Simulation summary

tetragonal USbTe (P4/nmm), Se_{Te}, on 1 of 8 sublattice sites by HSE06 -> total magnetic moment per cell 21.82 Bohr magnetons, largest single-site spin moment (m_max) 2.659 Bohr magnetons
paraelectric barium monoaluminate by PBEsol -> cell volume per atom 14.8 Å³ per atom [lab value: volume 14.82 Å³/atom (diffraction)]
triclinic Rb6Ag3Cr3Se2Cl16 (P1), two widely spaced dopants by HLE17 -> largest single-site spin moment (m_max) 3.257 Bohr magnetons
4H-niobium diselenide, Te_{Se} (site 1 of 4), 12.5% Te substitution by r2SCAN+D3(BJ) -> unit-cell parameter a 3.483 angstrom, lattice parameter c 25.63 angstrom, average bond length at the dopant site (3 nearest neighbors) 2.793 angstrom, volumetric strain based on volume per atom 3.025 %
monoclinic Hf4NiGe4 (C2/m) by HSE06 (remark: doubtful: it includes the strain energy of another functional's geometry) -> E_form -0.72 eV atom⁻¹
Cr3Rh4 (I4/mmm), (100) surface, 5.3 Å film by PBEsol -> theoretical Eg 0.00 eV
hexagonal Sc6FeTe2 (P-62m), Mn_{Fe}, 16.7% Mn substitution by PBEsol -> average DOS within approximately ±0.4 eV of the Fermi level 1.011 states/eV per atom, spin polarization ratio near the Fermi energy 0.46 %, total magnetic moment per cell 0.367 Bohr magnetons, largest single-site spin moment (m_max) 0.434 Bohr magnetons
monoclinic CsAuClF2 (C2/m), (1 0 0) surface, d_slab = 9.4 Å by HSE06 -> surface energy per unit area 0.16 J/m²
CsTiTe2 (C2/c) by PBEsol (remark: doubtful: the gap is so narrow that the bands may be inverted) -> harmonic mean of the directional hole effective masses 2.927 m0
cubic Ra2TlTaO6 (Fm-3m), (1 1 0) surface, d_slab = 12.0 Å by PBEsol -> surface energy per unit area 1.06 J/m²
trigonal Sc3PtAu2In3 (P31m), Cu_{Au}, on 1 of 6 sublattice sites by r²SCAN -> unit-cell parameter a 7.594 angstrom, lattice parameter c 3.575 angstrom, average bond length at the dopant site (9 nearest neighbors) 2.863 angstrom, volumetric strain based on volume per atom -0.831 %
trigonal Ge3SeTe2 (P3m1) by LAK (remark: doubtful: it includes the strain energy of another functional's geometry) -> E_form 0.03 eV atom⁻¹